{"compound": "NiHf", "system": "(001)-oriented slab, thickness: approx. 8 Å", "method": "PBEsol+SOC", "near-Fermi-level density of states (DOS, window half-width ≈ 0.2 eV) [states/eV per atom]": 0.847}
{"compound": "cassiterite (tin dioxide)", "system": "Ge-on-Sn substitution (Ge(Sn)), 1 in every 8 substituted", "method": "SevenNet-0 (machine-learned potential)", "ΔE_sub [eV]": 0.4}
{"compound": "monoclinic MgGeO3 (magnesium metagermanate)", "space_group": "C2/m, #12", "method": "PBE", "formation enthalpy [eV per atom]": -2.0, "observed": "MgGeO3 (phase not stated): formation enthalpy = -1208.3 kJ/mol, or -2.5046 eV/atom (298 K)"}
{"compound": "MnCoPd2", "space_group": "Pmmm", "method": "MACE-MPA-0 (machine-learned potential)", "cell volume per atom [A^3/atom]": 14}
{"compound": "tetragonal ordered Ge0.5Si0.5O2", "space_group": "I-4, #82", "system": "Ga-on-Si substitution (Ga(Si)), 1 in every 5 substituted", "method": "PBEsol+D3", "net spin magnetisation per cell [Bohr magnetons]": 1, "max. atomic spin moment ms [Bohr magnetons]": 0.218}
{"compound": "rhombohedral ordered Cd0.5Zn0.5O", "space_group": "R3m, #160", "system": "(11-20)-oriented surface, 5.0 Å thick layer", "method": "PBEsol", "EA [eV]": 4.6}
{"compound": "TaP", "space_group": "I41md", "system": "(110) surface, 4.7 Å film", "method": "WC", "remark": "doubtful: it includes the strain energy of another functional's geometry", "E_surf [J m-2]": 2.3}
{"compound": "hexagonal WN2 (tungsten dinitride)", "space_group": "P63/mmc, #194", "system": "(11-20)-oriented surface, 7.3 Å thick layer", "method": "PBEsol", "mean nearest-neighbour distance [Å]": 1.578, "vertical distance between the film's topmost and bottommost nuclei [Å]": 5.750, "shortest interatomic distance d_min [Å]": 1.322}
{"compound": "cubic Ag2O", "space_group": "Pn-3m", "system": "(111) surface, 5.6 Å film", "method": "PBE", "E_surf [J m-2]": 0.5}
{"compound": "zinc blende gallium arsenide", "system": "(110)-oriented surface, 8.2 Å thick layer", "method": "PBE", "EA [eV]": 3.9, "observed": "electron affinity = 4.07 eV (single crystal, (110) face, photoelectric threshold minus gap)"}
{"compound": "ZrTiN2", "space_group": "P4/mmm", "system": "neutral Zr vacancy, 32-atom cell, from the pure elements", "method": "r2SCAN", "defect formation enthalpy ΔHf [eV]": 3.6}
{"compound": "monoclinic ordered Hf0.5Zr0.5O2", "space_group": "P21/m, #11", "system": "(010)-oriented surface, 7.1 Å thick layer", "method": "PBEsol", "E_surf [J m-2]": 1.1}
{"compound": "w-BN", "space_group": "P63mc", "system": "S substituting for N, 1 in 18", "method": "r²SCAN+D4", "remark": "doubtful", "net spin magnetisation per cell [Bohr magnetons]": 0.312, "max. atomic spin moment ms [Bohr magnetons]": 0.018}
{"compound": "LiCuAl10O16", "space_group": "P2/m", "method": "r²SCANh", "remark": "doubtful", "computed largest energy gap near the Fermi level [eV]": 2.122}
{"compound": "rhombohedral GaS (gallium(II) sulfide)", "space_group": "R3m, #160", "system": "free-standing 2D crystal, layer count 1", "method": "HSE06@PBE", "valence band maximum below the vacuum level [eV]": 6.8, "observed": "GaS (P63/mmc): ionisation energy = 6.5 eV"}
{"compound": "SrCuO2", "space_group": "Cmcm", "method": "LDA+U", "computed band-gap energy [eV]": 0.0, "observed": "optical gap = 1.42 eV (roughly, for light polarised along the Cu–O chains, at 300 K, by optical absorption and photoreflectance, on a single crystal)"}